Relaxed structures from a DFT study of HfS2 (P-3m1) with V on 2.08% of the Hf sites (3.1×10²⁰ cm⁻³); bulk layered crystal, periodic array of neutral dopants, at the undoped r2SCAN+rVV10 lattice

They can include metastable forms, forms that only their symmetry keeps from distorting, and reference structures, such as a clean host or a free molecule. Many lattices were held, and may come from another functional.

A doped cell (47 Hf, 96 S and 1 V atoms, net moment 1 μB), relaxed in r2SCAN+rVV10 on the undoped crystal's lattice:
144
Lattice="7.2609 12.5762 0 -7.2609 12.5762 0 0 0 17.6403" pbc="T T T"
V 0 0 0
Hf -1.797 3.112 0
Hf 1.797 3.112 0
Hf -3.63 6.288 0
Hf 0 6.28 0.004
Hf 3.63 6.288 0
Hf -1.822 9.436 0.004
Hf 1.822 9.436 0.004
Hf -5.464 9.465 0
Hf 5.464 9.465 0
Hf -3.668 12.576 0
Hf 0 12.576 0
Hf 3.668 12.576 0
S 0 1.992 1.394
S -1.813 5.224 1.429
S 1.813 5.224 1.429
S -3.643 8.394 1.429
S 0 8.384 1.43
S 3.643 8.394 1.429
S -1.83 11.534 1.429
S 1.83 11.534 1.429
S -5.536 11.58 1.394
S 5.536 11.58 1.394
S -3.641 14.666 1.434
S 0 14.672 1.428
S 3.641 14.666 1.434
S -1.816 17.816 1.428
S 1.816 17.816 1.428
S 0 20.972 1.434
S 0 4.189 4.443
S -1.816 7.336 4.444
S 1.816 7.336 4.444
S -3.633 10.482 4.443
S 0 10.481 4.444
S 3.633 10.482 4.443
S -5.446 13.624 4.447
S -1.815 13.625 4.447
S 1.815 13.625 4.447
S 5.446 13.624 4.447
S -3.63 16.768 4.447
S 0 16.768 4.448
S 3.63 16.768 4.447
S -1.815 19.912 4.447
S 1.815 19.912 4.447
S 0 23.057 4.447
Hf 0 0 5.88
Hf -1.815 3.144 5.879
Hf 1.815 3.144 5.879
Hf -3.63 6.288 5.879
Hf 0 6.288 5.876
Hf 3.63 6.288 5.879
Hf -5.446 9.432 5.879
Hf -1.816 9.432 5.876
Hf 1.816 9.432 5.876
Hf 5.446 9.432 5.879
Hf -3.631 12.576 5.879
Hf 0 12.576 5.879
Hf 3.631 12.576 5.879
Hf -1.815 15.72 5.881
Hf 1.815 15.72 5.881
Hf 0 18.864 5.881
S 0 2.096 7.313
S -1.814 5.24 7.311
S 1.814 5.24 7.311
S -3.629 8.385 7.311
S 0 8.384 7.308
S 3.629 8.385 7.311
S -5.445 11.528 7.313
S -1.816 11.527 7.311
S 1.816 11.527 7.311
S 5.445 11.528 7.313
S -3.631 14.672 7.313
S 0 14.671 7.314
S 3.631 14.672 7.313
S -1.816 17.817 7.314
S 1.816 17.817 7.314
S 0 20.961 7.313
S 0 4.191 10.328
S -1.816 7.336 10.327
S 1.816 7.336 10.327
S -3.631 10.48 10.328
S 0 10.481 10.327
S 3.631 10.48 10.328
S -5.445 13.624 10.328
S -1.816 13.626 10.329
S 1.816 13.626 10.329
S 5.445 13.624 10.328
S -3.629 16.767 10.329
S 0 16.768 10.332
S 3.629 16.767 10.329
S -1.814 19.912 10.329
S 1.814 19.912 10.329
S 0 23.056 10.328
Hf 0 0 11.76
Hf -1.815 3.144 11.761
Hf 1.815 3.144 11.761
Hf -3.631 6.288 11.761
Hf 0 6.288 11.759
Hf 3.631 6.288 11.761
Hf -5.446 9.432 11.761
Hf -1.815 9.432 11.759
Hf 1.815 9.432 11.759
Hf 5.446 9.432 11.761
Hf -3.631 12.576 11.761
Hf 0 12.576 11.761
Hf 3.631 12.576 11.761
Hf -1.816 15.72 11.765
Hf 1.816 15.72 11.765
Hf 0 18.865 11.765
S 0 2.096 13.194
S -1.815 5.241 13.193
S 1.815 5.241 13.193
S -3.63 8.384 13.193
S 0 8.384 13.192
S 3.63 8.384 13.193
S -5.446 11.528 13.194
S -1.815 11.527 13.193
S 1.815 11.527 13.193
S 5.446 11.528 13.194
S -3.633 14.671 13.197
S 0 14.671 13.196
S 3.633 14.671 13.197
S -1.816 17.817 13.196
S 1.816 17.817 13.196
S 0 20.963 13.197
S 0 4.18 16.206
S -1.816 7.336 16.212
S 1.816 7.336 16.212
S -3.641 10.486 16.206
S 0 10.481 16.212
S 3.641 10.486 16.206
S -5.536 13.572 16.247
S -1.83 13.618 16.211
S 1.83 13.618 16.211
S 5.536 13.572 16.247
S -3.643 16.758 16.211
S 0 16.768 16.211
S 3.643 16.758 16.211
S -1.813 19.928 16.211
S 1.813 19.928 16.211
S 0 23.161 16.247
Hf -1.822 15.716 17.636
Hf 1.822 15.716 17.636
Hf 0 18.872 17.636
